{"compound": "Sn2PbTeO4Br2", "space_group": "Amm2, No. 38", "method": "MS0", "remark": "doubtful: it includes the strain energy of another functional's geometry", "energy of mixing from Pb3TeO4Br2 and Sn3TeO4Br2 in the Amm2 structure [meV/atom]": 5.434}
{"compound": "FrVTe2", "space_group": "C2/c, No. 15", "method": "DFT-HSE06", "magnetic moment [μB per atom]": 0.50}
{"compound": "PtIn5", "space_group": "I4/mcm", "system": "(110) surface, 10.5 Å film", "method": "DFT-r2SCAN", "work function [eV]": 4.09}
{"compound": "Y3AlN", "space_group": "Pm-3m, No. 221", "system": "Sn on the Al site (Sn_Al), substitution level 1/8", "method": "DFT-PBEsol", "substitution energy [eV]": -1.06}
{"compound": "Nb4Sn3", "space_group": "I4/mmm, No. 139", "system": "neutral antisite Sn on the Nb sublattice (Sn_Nb) (14-fold site), 35-site supercell", "method": "EV93", "density of states within about 0.4 eV of the Fermi level [states/eV per atom]": 0.542}
{"compound": "WSe2", "space_group": "P-6m2, No. 187", "method": "MGGAC", "calculated widest gap near the Fermi level [eV]": 1.269, "calculated gap between filled and empty levels [eV]": 1.269, "experimental value": "WSe2 (P-6m2): optical gap = 1.67 eV (film, 1 layer, photoluminescence)"}
{"compound": "Co3AuSn2", "space_group": "P-3m1, No. 164", "system": "(10-10)-oriented surface, 3.7 Å thick", "method": "r²SCAN+rVV10", "work function [eV]": 4.48}
{"compound": "NaLiMnI4", "space_group": "I-4, No. 82", "method": "DFT (LDA)", "hole mass (harmonic mean over directions) [m_e]": 1.232, "largest spin moment on one atom [μB]": 4.163}
{"compound": "SnGe8Si3", "space_group": "Cm, No. 8", "system": "neutral Si-site vacancy (V_Si) (next to 3 Ge and 1 Si), 24-site supercell", "method": "DFT-HSE06", "remark": "doubtful: a label or description may not fit the structure that was computed", "calculated gap between filled and empty levels [eV]": 0.000}
{"compound": "LN-type ZnTiO3", "system": "Pb on the Zn site (Pb_Zn), substitution level 1/8", "method": "HISS+SOC", "calculated widest gap near the Fermi level [eV]": 3.537, "calculated gap between filled and empty levels [eV]": 3.537, "experimental value": "undoped ZnTiO3 (R-3): band gap = 3.1 eV"}
{"compound": "CsSnF3", "space_group": "Pnma", "system": "(010) surface, 4.5 Å film", "method": "DFT (LDA)", "ionization energy [eV]": 5.79}
{"compound": "Pb5SnSe6", "space_group": "P2/m, No. 10", "method": "DFT-HSE06", "mean distance from Se to its 6 nearest neighbours [Å]": 3.073}
{"compound": "SrSn2Te3", "space_group": "C2/m, No. 12", "method": "DFT-r2SCAN", "volume [Å³ per atom]": 34.5}
{"compound": "TiCu4", "space_group": "Pnma, No. 62", "system": "(100)-oriented surface, 4.5 Å thick", "method": "DFT-PBEsol", "calculated band gap [eV]": 0.00}
{"compound": "Ba2In2Bi2P", "space_group": "C2/m", "system": "(010) surface, 6.5 Å film", "method": "DFT-r2SCAN", "density of states within about 0.2 eV of the Fermi level [states/eV per atom]": 0.232}
{"compound": "Mg2AgInS4", "space_group": "Cm, No. 8", "method": "AM05", "remark": "doubtful: it includes the strain energy of another functional's geometry", "formation energy [eV per atom]": -0.85}